We ran DFT (PBEsol) on LaScO3 [P63/mmc] (+2% uniaxial strain along [0001]) (remark: without LO-TO splitting) and found that its ω_max(Γ) is 663 cm^-1.

When trigonal YAgCoF6 [P321] is calculated with PBE+U, the maximum site-projected spin moment is 2.810 μB.

We ran DFT (PBE) on InTiAs2 [P3m1] and found that its formation energy per atom is -0.21 eV per atom.

When ZrMoC2 [P4/mmm] (-0.75% biaxial strain in the (001) plane) is calculated with r2SCAN meta-GGA (remark: doubtful), the strain energy Es is 2.927 meV atom⁻¹.

When Fe6GeSi [P4/mmm] (+2% biaxial strain in the (001) plane) is calculated with DFT (PBEsol), the average DOS within approximately ±0.2 eV of the Fermi level is 0.833 states/eV per atom, the spin polarization near the Fermi level is -60.27 %, the maximum site-projected spin moment is 2.241 μB, the strain energy Es is 2.674 meV atom⁻¹ and the direction-averaged in-plane stress σip (positive for tension) is 1.410 GPa.

When MnFe2CoNi8 [C2/m] (+1% uniaxial strain along [100]) is calculated with DFT (PBEsol), the average DOS within approximately ±0.4 eV of the Fermi level is 0.892 states/eV per atom, the spin polarization near the Fermi level is -36.25 % and the maximum site-projected spin moment is 3.106 μB.

When alpha-Co [P63/mmc] is calculated with DFT (PBEsol), the atomic volume is 10.3 Å³ per atom. As measured, it has a volume of 11.07 Å³/atom (diffraction).

When monoclinic Hf3Si3N8 [C2] is calculated with DFT (PBE), the calculated energy gap is 1.85 eV.